DFT results

compound  space group  system  observed  functional  remark  volume [Å³ per atom]
Ir2HgGa  P4/mmm  -  -  PET-OMAD-S (machine-learned potential)  -  15.2
N<sub>6</sub>TiW<sub>5</sub>  No. 156  -  -  HSE06  -  11.6
YCuO3  R-3c  -  -  GGA-PBEsol  -  10.5
Cu<sub>2</sub>MgO<sub>3</sub>  No. 59  uniaxially strained by -0.5% along [100]  unstrained Cu2MgO3 (Pmmn): volume = 9.94 Å³/atom (diffraction)  r²SCAN  -  9.9
IrRhNi4Al6  I4mm  -  -  r²SCAN  -  12.4
AlInN<sub>5</sub>Sc<sub>3</sub>  No. 160  (10-10) biaxial strain, ε = -1.5%  -  r²SCAN  -  10.8
NiPtRh<sub>4</sub>Zn<sub>6</sub>  No. 139  -  -  MACE-MPA-0 (machine-learned potential)  -  13.7
O<sub>15</sub>SrV<sub>10</sub>  No. 64  uniaxially strained by +3% along [010]  unstrained O15SrV10 (Cmce): volume = 10.29 Å³/atom (diffraction)  GAM  doubtful  11.3